compound; space group; method; remark; volume [Å³ per atom]; observed
Na1 O6 Sc1 Ti2; R3; r²SCAN; -; 11; -
ordered WTe1.25S0.75; Cm; vdW-DF-C09; -; 22; -
iron monoaluminide (FeAl); Imma; r²SCAN; -; 13; FeAl (Pm-3m): volume = 12.32 Å³/atom (diffraction)
ordered PdPtSi0.5Ge0.5; Imma; MACE-MPA-0 (machine-learned potential); -; 16; -
SnS; P212121; HSE; -; 26; SnS (Pnma): volume = 24.19 Å³/atom (diffraction)
cobalt(II) antimonate (CoSb2O6); P-31m; GGA-PBEsol; not the ground state; 11; CoSb2O6 (P42/mnm): volume = 11.14 Å³/atom (diffraction)
Al2 Au3; Pnma; r²SCAN+D4; -; 17; -
Cu2 Sc2 Zn1; P4/mbm; MACE-MPA-0 (machine-learned potential); -; 17; -
Co1 Fe1 Mn4 Pt4; Amm2; PET-OMat-S (machine-learned potential); -; 14; -
Ag2Al2S2TeSe; P1; GGA-PBEsol; -; 24; -
chalcopyrite CuGaTe2; I-42d; GGA-PBEsol; -; 27; -
Pb3Sn3TeSe5; Cm; GGA-PBEsol; -; 28; -
HfAgZn; P-62m; MACE-MPA-0 (machine-learned potential); -; 18; -
ordered Cd0.6Hg0.4S0.8Se0.2; I-4m2; GGA-PBEsol; -; 26; -
Al4 Cu4 La3; I-43m; PET-OMat-S (machine-learned potential); -; 21; -
Ba2CaWO6; Fm-3m; r²SCAN+rVV10; -; 15; Ba2CaWO6 (I4/m): volume = 14.81 Å³/atom (diffraction)
CsKRb2Ca4As4; I4mm; HSE; -; 35; -
Ca2 Ir1 La1; Pnma; GGA-PBEsol; -; 29; -
Al1 B1 N1 P1; P3m1; vdW-DF3-opt2; -; 12; -
Ga1 In1 Rh3 S2; R-3m; PET-OMat-S (machine-learned potential); -; 17; -
lithium triniobate (LiNb3O8); P2_1/c; vdW-DF-cx; -; 11; volume = 11.39 Å³/atom (diffraction)
BaMgAuSiGe; C2221; r²SCAN; -; 23; -
Ba2 O7 Ta2; C2/m; GGA-PBEsol; -; 20; -
Cu2 Fe3 Ni3; Cmmm; GGA-PBEsol; -; 11; -